## SrSn3Ti4O12 (Amm2)
MACE-MPA-0+D3(BJ) (machine-learned potential) results
volume per atom: 13.8 A^3/atom

## intermetallic Ba2IrAu (R3m, No. 160), (0001) in-plane biaxial strain of -1.2%
DFT-r2SCAN results
volume per atom: 38.1 A^3/atom

## intermetallic V5Pd (C2/m, No. 12), (001) in-plane biaxial strain of -2.25%
DFT-HSE06 results
volume per atom: 12.9 A^3/atom

## Heusler Co2FeSi, [111] axis strained uniaxially by +3%
DFT (LDA) results
volume per atom: 10.5 A^3/atom

## intermetallic NiPdIn2 (Pmm2, No. 25), (001) in-plane biaxial strain of +0.5%
DFT-r2SCAN results
volume per atom: 16.4 A^3/atom

## Cs2Tl2NiPdSe4 (Pmm2, No. 25)
PET-OMat-S (machine-learned potential) results
volume per atom: 31.3 A^3/atom

## Rb2ScSbSe4 (P2/m, No. 10)
vdW-DF-cx results
volume per atom: 29.0 A^3/atom

## intermetallic Ta5Mn4Co (P4/mmm, No. 123)
MACE-MPA-0 (machine-learned potential) results
volume per atom: 14.3 A^3/atom

## RuInO4 (P21/c)
DFT-r2SCAN results
volume per atom: 11.8 A^3/atom

## Pb2HgS2I2 (C2/m, No. 12)
r2SCAN+rVV10 results
volume per atom: 32.1 A^3/atom

## C5H7Cl2N5 (Pnma, No. 62)
SevenNet-0+D3(BJ) (machine-learned potential) results
volume per atom: 10.7 A^3/atom
expt.: volume 10.73 Å³/atom (150 K, diffraction)

## CrSi2-type WAl2
DFT-HSE06 results
volume per atom: 15.2 A^3/atom

## MoN (P63/mmc), -1% biaxial strain in the (11-20) plane
DFT-r2SCAN results
volume per atom: 9.9 A^3/atom
expt.: unstrained MoN (P63mc): volume 10.01 Å³/atom (diffraction)

## WC-type NbN, under 1.5 GPa pressure
DFT-r2SCAN results
volume per atom: 10.8 A^3/atom
expt.: NbN (P-6m2) at ambient pressure: volume 10.44 Å³/atom (diffraction)

## intermetallic Co2In3 (P-3m1, No. 164)
rMS-RPBEl results
remark: doubtful
volume per atom: 17.9 A^3/atom

## rubidium indium hafnium oxide RbInHf2O6 (P4/mmm, No. 123)
MACE-MPA-0 (machine-learned potential) results
volume per atom: 15.4 A^3/atom

## ordered Sr0.8Ca0.2O (I4/m, No. 87)
MACE-MPA-0 (machine-learned potential) results
volume per atom: 16.9 A^3/atom

## Zr3AlN (Cmcm), +3% uniaxial strain along [010]
DFT (LDA) results
volume per atom: 16.9 A^3/atom

## Au
r2SCAN+D3(BJ) results
volume per atom: 17.2 A^3/atom
expt.: volume 16.96 Å³/atom (diffraction)

## antiperovskite Ni3GaC
DFT-PBEsol results
volume per atom: 10.4 A^3/atom

## ordered SrTe0.5Se0.5 (P4/mmm, No. 123)
SCAN0 results
volume per atom: 30.5 A^3/atom

## ordered SnHgSe0.5Te1.5 (Cmmm, No. 65)
DFT-r2SCAN results
volume per atom: 28.9 A^3/atom

## AuPF6 (C2/c)
SevenNet-0 (machine-learned potential) results
remark: doubtful: it relaxed to a cell whose proportions differ from the given one's by over 8%
volume per atom: 17.5 A^3/atom

## barium copper silicide BaCu2Si (R3m, No. 160)
DFT-PBEsol results
volume per atom: 21.0 A^3/atom